Calculations on powellite (CaMoO4) (biaxially strained by +1% in the (110) plane) with DFT-HSE06 yield a calculated minimum direct band gap of 5.047 eV, an E(ε) − E(0) of 1.078 meV atom⁻¹ and an average in-plane normal stress (+ tensile, − compressive) of 1.324 GPa. Experiment gives unstrained CaMoO4 (I41/a) a band gap of 3.87 eV (powder, optical band gap).
Calculations on trigonal MgPb3Sn2Se6 in P3m1 (sheared by +5.4% between the [11-20] and [1-100] axes) with HISS (remark: doubtful: the cells may differ in a second way, such as a distortion that only some of them made, so their differences needn't come from the stated change) yield a calculated minimum direct band gap of 0.564 eV, an E(ε) − E(0) of 4.605 meV atom⁻¹ and a shear stress τ of 1.055 GPa.
With DFT-HSE06, we obtain for monoclinic Cu2InAlS2Se2 in C2 a calculated minimum direct band gap of 1.786 eV.
With DFT-HSE06, we obtain for monoclinic ZrO2 in P21/c a calculated minimum direct band gap of 5.256 eV. When ZrO2 (P21/c) is measured, the smallest direct gap is 5.3 eV (monoclinic, electron energy loss spectroscopy).